manganese iron silicide (MnFe₃Si₄) (R3), -0.8% (0001) biaxial strain / PBEsol / average volume per atom 10.8 A^3/atom
Br4 Si1 (C2/c), P = 8 GPa / HSE06+D3 / average volume per atom 24.1 A^3/atom; vs measured: Br4 Si1 (P21/c) at ambient pressure: volume 33.91 Å³/atom (147 K, diffraction)